DFT results

TiPd5Sb (P4/mmm, #123)
functional: SG4
average volume per atom: 16.3 Å^3/atom

FeB-type HfSi (Pnma, #62), pressure: 2.5 GPa
functional: r2SCAN meta-GGA
average volume per atom: 16.7 Å^3/atom
experimental value: HfSi (Pnma) at ambient pressure: volume 16.97 Å³/atom (diffraction)

NaCuC2 (P4/mmm), +0.5% uniaxial strain along [100]
functional: MACE-MPA-0 (machine-learned potential)
average volume per atom: 17.8 Å^3/atom

L12 NiPt3
functional: MACE-MPA-0 (machine-learned potential)
average volume per atom: 14.6 Å^3/atom

ZrMoGe2Si2 (C2/m, #12)
functional: DFT (PBEsol)
average volume per atom: 15.6 Å^3/atom

WRu2Ni (P4/mmm, #123)
functional: DFT (PBEsol)
average volume per atom: 13.1 Å^3/atom

GaAlO3 (R3m, #160), pressure: 1.5 GPa
functional: r2SCAN+D3(BJ)
average volume per atom: 9.7 Å^3/atom

Al5GaSn (P4/mmm, #123)
functional: r2SCAN+SOC
average volume per atom: 18.9 Å^3/atom

Sr3CaZn2 (P4/mmm, #123)
functional: r2SCAN meta-GGA
average volume per atom: 35.7 Å^3/atom

SrCu3Ag2 (Imm2, #44)
functional: PBEsol+D3(BJ)
average volume per atom: 16.5 Å^3/atom

K2CrO2 (P-3m1, #164)
functional: r2SCAN meta-GGA
average volume per atom: 18.9 Å^3/atom

MgSc2O4 (Cmce, #64)
functional: HSE06 hybrid DFT
average volume per atom: 11.5 Å^3/atom